| formula | symmetry | functional | volume per atom [Å³ per atom] | observed |
|---|---|---|---|---|
| Bi2BrI | No. 12 | r2SCAN+rVV10 | 38.1 | - |
| MnNiS2 | No. 164 | HSE06 hybrid DFT | 16.0 | - |
| Br3Cs4I | No. 221 | DFT (PBE) | 53.3 | - |
| Ca2CrVO6 | P21 | r2SCAN+U | 11.0 | - |
| Ga2Ni2TiV | No. 194 | DFT (PBE) | 13.4 | - |
| CuNbS2 | No. 164 | r2SCAN meta-GGA | 16.9 | - |
| ReTa2Tc | No. 225 | DFT (PBEsol) | 15.8 | - |
| BBrEu2O3 | No. 164 | DFT (PBE) | 18.1 | - |
| O3PbV | No. 99 | DFT (PBE) | 14.5 | volume = 13.49 Å³/atom (293 K, diffraction) |
| LiLuO2 | No. 141 | r2SCAN meta-GGA | 11.9 | - |
| Cs2Ba2Cu3F12 | C2/m | DFT (PBE) | 17.1 | - |
| Co4Fe3Si | No. 229 | DFT (PBE) | 11.3 | - |
| ilmenite-type AsLiO3 | - | HSE06 hybrid DFT | 9.5 | volume = 9.48 Å³/atom (diffraction) |
| CsCu2Se2Tl | No. 99 | r2SCAN meta-GGA | 25.6 | - |
| Ti3Mo | Fm-3m | r2SCAN meta-GGA | 16.5 | - |
| Ge-I | - | DFT (PBE) | 23.9 | volume = 22.64 Å³/atom (298 K, diffraction) |
| Cu2Se3Th | No. 36 | r2SCAN+rVV10 | 20.7 | - |
| LiLa3O | Pm-3m | r2SCAN meta-GGA | 26.6 | - |
| Fe5(OH)2F8 | Cm | r2SCAN+U | 11.2 | - |
| INaO3 | No. 7 | r2SCAN+rVV10 | 16.0 | INaO3 (Pna21): volume = 14.94 Å³/atom (diffraction) |
| HfZrAl4 | P-3m1 | r2SCAN meta-GGA | 17.3 | - |
| Co3O6Sr | No. 163 | r2SCAN+U | 12.0 | - |
| K2NiPdF6 | P4/m | r2SCAN+U | 14.1 | - |
| NaMn2CuAs2 | Pmmn | r2SCAN meta-GGA | 18.9 | - |